Calculated properties

orthorhombic tridymite (SiO₂) (C222₁), -0.8% uniaxial strain along [100] | DFT (r2SCAN) (remark: without LO-TO splitting) | maximum zone-center phonon frequency (no LO-TO splitting): 1258 cm⁻¹ [expt.: unstrained SiO2 (P42/mnm): highest zone-centre phonon = 966.2 cm⁻¹ (Raman)]
CaS (P6₃/mmc) | DFT-PBE | ε_s: 8.0 [expt.: CaS (Fm-3m): static permittivity = 9.3]
rock-salt CeSb, +2% biaxial strain in the (001) plane | DFT-PBEsol | average volume per atom: 31.8 Å3/atom
zinc-blende AlAs (F4̄3m) | DFT-PBE (remark: without LO-TO splitting) | maximum zone-center phonon frequency (no LO-TO splitting): 346 cm⁻¹ [expt.: highest zone-centre phonon = 363 cm⁻¹ (zinc blende, Raman)]